According to BLYP, Cs2SiF6 [Fm-3m] (-2% biaxial strain in the (111) plane) has a volume of 20.4 Å³ per atom. Experimentally, unstrained Cs2SiF6 (Fm-3m) has a volume of 19.52 Å³/atom (diffraction).
According to hybrid DFT (HSE06), monoclinic Be2Ge2P3Sb [No. 5] has an electron effective mass of 0.33 electron masses.
At the r2SCAN-L level, chalcopyrite LiGaSe2 (keeping the LiAlSe2 lattice) shows a calculated smallest direct gap of 2.497 eV. Measurements on unstrained LiGaSe2 (I-42d) find a band gap of 3.4 eV (powder, optical band gap).
At the r2SCAN+D3(BJ) level, orthorhombic C7H13Cl2N [No. 19] (under an applied pressure of 2 GPa) shows a volume of 8.2 Å³ per atom. Measurements on C7H13Cl2N (P212121) at ambient pressure find a volume of 9.96 Å³/atom (293 K, diffraction).
At the DFT (PBEsol) level, B2 NiTi [No. 221] (under an applied pressure of 4 GPa) shows a reflectance at 589 nm of 31.40 %, an extinction coefficient at 589 nm of 1.386, a refractive index at 193 nm of 0.773 and an extinction coefficient at 193 nm of 1.870.
At the DFT (r2SCAN) level, rhombohedral Sr2SbTaO6 [No. 148] (under an applied pressure of 6 GPa) (remark: without LO-TO splitting) shows a highest zone-center phonon of 784 cm⁻¹.
According to HSE06@PBE, orthorhombic AlGa2N3 [No. 36] (-3% uniaxial strain parallel to [001]) has a calculated smallest direct gap of 4.030 eV. In the lab, AlGa2N3 (alloy, P63mc) shows a band gap of 4.09 eV (film, photoluminescence peak).
At the PET-OMat-S (machine-learned potential) level, Cs2KRhCl6 [Fm-3m] shows a lowest optical phonon at the zone centre (negative if imaginary) of 12.64 cm⁻¹.
According to PBEsol0, tetragonal MgBeGe2P4 [No. 82] has a volume of 19.2 Å³ per atom.
At the r2SCAN+D3(BJ) level, tetragonal CdSn3O4 [No. 107] shows a calculated smallest direct gap of 1.452 eV.
According to vdW-DF2, cubic Pb2AlNbO6 [No. 225] has a bulk modulus of 157 GPa.
At the DFT (PBEsol) level, tetragonal Sr4MgSe5 [No. 139] shows an electron effective mass of 0.39 electron masses.
According to PET-OMat-S (machine-learned potential), tetragonal BeFe2Si [No. 123] has a lowest optical phonon at the zone centre (negative if imaginary) of 206.2 cm⁻¹.
According to MACE-MPA-0 (machine-learned potential), MgCoAl4O8 [F-43m] has a lowest optical phonon at the zone centre (negative if imaginary) of 195.0 cm⁻¹.
At the DFT (PBEsol) level, trigonal NiAgPd2Au2 [No. 156] shows a calculated band gap of 0.00 eV.
At the mBEEF level, cubic Ca8Rh [No. 225] shows a volume of 40.6 Å³ per atom.
According to PET-MAD-S 1.6 (machine-learned potential), monoclinic Al6Sb5As [No. 8] has an elastic Debye temperature of 287.2 K.
According to SCAN, rock-salt CdTe [Fm-3m] (+1.5% biaxial strain in the (110) plane) has a volume of 28.3 Å³ per atom. When unstrained CdTe (F-43m) is measured, the volume is 34.01 Å³/atom (diffraction).
At the revPBE0 level, C8H8N2O2 [C2/c] (at 3 GPa) shows a calculated band gap of 4.12 eV.
At the PET-OMat-S (machine-learned potential) level, monoclinic NbFe2Pd8 [No. 12] shows a lowest optical phonon at the zone centre (negative if imaginary) of 88.73 cm⁻¹.
At the DFT (r2SCAN) level, tetragonal Ca4ZnO5 [No. 79] (+1% (001) biaxial strain) shows an energy relative to the unstrained cell of 1.919 meV/atom and a mean in-plane stress, positive in tension of 2.517 GPa.
At the rVV10 level, trigonal Pb2Sb2S3Po2 [No. 164] shows a formation energy of -0.39 eV per atom.
At the SevenNet-0 (machine-learned potential) level, Mo4Ag3O12 [Im-3] shows a volume of 12.7 Å³ per atom.
According to SevenNet-l3i5 (machine-learned potential), tetragonal ErLi2Au3 [No. 123] (remark: not the ground state; without LO-TO splitting) has a highest zone-center phonon of 341 cm⁻¹.